Computed values

| Formula | Symmetry | Method | Remark | Mean electron effective mass [electron masses] | observed |
|---|---|---|---|---|---|
| Mg4CdZnO6 | P-3m1 | DFT (LDA) | - | 0.40 | - |
| CaPbTeBr2 | P2/m | optB88-vdW | - | 0.34 | - |
| GePbS4 | I-4 | DFT-HSE06 | doubtful | 0.49 | - |
| BeZnS2 | P-4m2 | SCAN | - | 0.41 | - |
| Fr2CuAgS4 | Amm2 | DFT-r2SCAN | - | 0.76 | - |
| CaBi2SnO6 | R3 | AM05 | - | 1.03 | - |
| Zn4Se3Te | Cm | rev-vdW-DF2 | - | 0.07 | - |
| Na6OS2 | P-3m1 | r2SCAN+D4 | - | 0.30 | - |
| SnPt3S6Se2 | P3m1 | optPBE-vdW | - | 0.64 | - |
| K4Li4Te3Se | Pm | DFT-PBEsol | - | 0.25 | - |
| CuAu-ordered copper indium sulfide | - | DFT-r2SCAN | - | 0.08 | CuInS2 (I-42d): electron mass 0.16 m_e |
| Ca2AgInSe4 | I-42m | DFT-r2SCAN | - | 0.23 | - |